Simulation summary

PBE predicts that Pd3Ru2PtSi3 [Amm2] has a density of states within about 0.4 eV of the Fermi energy of 0.594 states/eV per atom.
MS2 gives Zr<sub>2</sub>N [P4<sub>2</sub>/mnm, #136] a density of states within about 0.4 eV of the Fermi energy of 0.484 states/eV per atom.
vdW-DF-cx predicts that a neutral missing cobalt atom in CoPt<sub>2</sub>NiAl<sub>4</sub> [Amm2, #38] (biaxial ε<sub>∥</sub> = +1.5%, (001) plane in the ordered lattice's basis, cell size 32 atoms) has a density of states within about 0.4 eV of the Fermi energy of 0.451 states/eV per atom, a near-E<sub>F</sub> spin polarization of -1.27 %, a total spin magnetic moment of the cell of 0.617 μB and a max. atomic spin moment m<sub>s</sub> of 0.322 μB.
SCAN predicts that BaPt5 [P6/mmm] (remark: doubtful: the average over energy may be far from the value at the Fermi level itself, and can even change the other way) has a density of states within about 0.4 eV of the Fermi energy of 0.587 states/eV per atom.
PBEsol predicts that a cobalt atom occupying a platinum lattice site in SrPdPtAs<sub>2</sub> [Cmme, #67] (1 of 6 replaced) has a density of states within about 0.4 eV of the Fermi energy of 0.505 states/eV per atom.
PBEsol gives PtMn [P4/mmm, #123] (remark: not the ground state) a density of states within about 0.4 eV of the Fermi energy of 0.676 states/eV per atom, a near-E<sub>F</sub> spin polarization of 1.10 % and a max. atomic spin moment m<sub>s</sub> of 3.729 μB. When PtMn (P4/mmm) is measured, the ordered moment is 4.3 μB (powder, for Mn, 295 K, neutron diffraction).
PBEsol gives a neutral magnesium antisite on the copper site in S-phase MgCuAl<sub>2</sub> (32-atom supercell) a density of states within about 0.4 eV of the Fermi energy of 0.270 states/eV per atom.
rVV10 gives a zinc atom occupying a magnesium lattice site in MgRuSn<sub>4</sub> [I4/mcm, #140] (1 of 4 replaced) (remark: doubtful) a density of states within about 0.4 eV of the Fermi energy of 0.248 states/eV per atom.
PBE predicts that I substituting for S (site 1 of 4) in Mo3ReS8 [Pmm2] (1 in 16) (remark: doubtful) has a density of states within about 0.4 eV of the Fermi energy of 0.194 states/eV per atom.
PW91 predicts that W<sub>3</sub>Al [Immm, #71] has a density of states within about 0.4 eV of the Fermi energy of 0.617 states/eV per atom.
PBEsol predicts that a neutral missing copper atom (4-fold site) in SrCu<sub>2</sub>Sb<sub>2</sub> [P4/nmm, #129] (30-atom supercell) has a density of states within about 0.4 eV of the Fermi energy of 0.308 states/eV per atom.
PBEsol predicts that a neutral Mn vacancy in CrMnO4 [Cmmm] (24-atom cell) has a density of states within about 0.4 eV of the Fermi energy of 0.395 states/eV per atom, a near-E<sub>F</sub> spin polarization of -31.02 %, a total spin magnetic moment of the cell of 4.301 μB and a max. atomic spin moment m<sub>s</sub> of 2.142 μB.